Computed values

1. V$_2$O$_5$ (vanadium(V) oxide) (C2/m): r2SCAN+rVV10 volume 12.3 Å^3/atom [experiment: volume 12.42 Å³/atom (diffraction)]
2. iron scandium oxide (Fe$_3$ScO$_6$) (C2/c): HSE06 volume 11.3 Å^3/atom
3. NiBSb$_2$ (P2/m): r2SCAN+rVV10 volume 17.9 Å^3/atom
4. lithium strontium copper oxide (LiSrCuO$_2$) (I4/mmm): r2SCAN volume 14.2 Å^3/atom
5. iron copper carbide (FeCuC) (P$\bar{3}$m1): r2SCAN volume 11.2 Å^3/atom
6. indium aluminum nitride (In$_3$Al$_2$N$_5$) (C2): r2SCAN volume 13.2 Å^3/atom
7. nickel aluminum germanide (NiAlGe) (P4/nmm), nonmagnetic calculation: r2SCAN volume 14.8 Å^3/atom
8. intermetallic Co$_4$Sn$_5$ (P$\bar{3}$m1): r2SCAN volume 25.2 Å^3/atom
9. Hf2Si (Fddd): r2SCAN volume 18.6 Å^3/atom
10. Ta3W (P4/nmm): r2SCAN volume 17.4 Å^3/atom
11. FeS (Cmc21): r2SCAN+rVV10 volume 14.8 Å^3/atom [experiment: FeS (P-62c): volume 15.09 Å³/atom (diffraction)]
12. zinc aluminum tantalum sulfide (ZnAl$_2$TaS$_6$) (P1): r2SCAN+rVV10 volume 18.4 Å^3/atom
13. manganese chromium nitride (MnCrN$_2$) (P4/mmm): r2SCAN volume 9.1 Å^3/atom
14. Cu5Si2S (I4/mmm): r2SCAN volume 13.7 Å^3/atom
15. yttrium palladium fluoride (YPdF$_7$) (P2$_1$): r2SCAN volume 13.8 Å^3/atom
16. Zn2ZrS4 (P3m1): r2SCAN+rVV10 volume 20.9 Å^3/atom
17. iron cobalt aluminum phosphide (Fe$_4$Co$_8$Al$_3$P) (Pm$\bar{3}$m): r2SCAN volume 11.2 Å^3/atom
18. Be$_3$P$_2$ (beryllium phosphide) (P$\bar{3}$m1): r2SCAN volume 13.4 Å^3/atom
19. chromium germanide (Cr$_2$Ge) (Cmcm): r2SCAN volume 15.3 Å^3/atom
20. NbGa4 (Im-3m): r2SCAN volume 21.9 Å^3/atom
21. intermetallic Ba$_3$ScRhBi$_4$ (I2$_1$2$_1$2$_1$): r2SCAN volume 36.7 Å^3/atom
22. Cu$_2$GeO$_4$ (P4/nmm): r2SCAN+U volume 12.4 Å^3/atom
23. Sn5Ge4 (R-3m): r2SCAN volume 28.8 Å^3/atom
24. Sc$_3$Se$_3$S (Pm$\bar{3}$m): r2SCAN+rVV10 volume 21.4 Å^3/atom